PBEsol predicts that B1 praseodymium monoarsenide has a V/N of 25.9 Å³/atom. When it is measured, the volume is 26.96 Å³/atom (diffraction).

PBEsol predicts that rock salt zirconium(III) nitride (uniaxially strained by +3% along [111]) has a V/N of 11.9 Å³/atom. Experimentally, unstrained ZrN (Fm-3m) has a volume of 11.99 Å³/atom (diffraction).